DFT results

- (001) Ca$_2$ScNbSb$_2$ surface (space group P$\bar{4}$m2): r²SCAN+rVV10 surface energy 0.58 J/m²
- (001) CaCuN surface (space group P4$_2$/mmc): r²SCAN+rVV10 surface energy 1.50 J/m²
- NdRu2P2 (space group #139): r2SCAN meta-GGA (remark: 4f moments left out) net moment 0.00 μB per atom
- Cd4OF6 (space group P42/nmc): r2SCAN meta-GGA volume 13.9 Å³ per atom [observed: volume = 13.82 Å³/atom (293 K, diffraction)]
- PbAlF$_5$ (space group P2/c): r2SCAN meta-GGA hole self-trapping energy 1.20 eV, depth of the self-trapped hole's level 3.78 eV
- Ba$_{11}$Te$_9$Cl$_4$ (space group R$\bar{3}$m): r²SCAN+rVV10 energy of formation -2.33 eV per atom
- Tl$_2$Bi$_3$Cu$_3$S$_7$ (space group Cm): r2SCAN meta-GGA volume 23.6 Å³ per atom
- Mg-doped CuGaO$_2$ (10^20.7 cm⁻³) grown at 1100 °C with an anion share of 0.65 and a Cu share of 1: r²SCAN log10 of the holes per cm³ 20.28, supersaturation -0.583 eV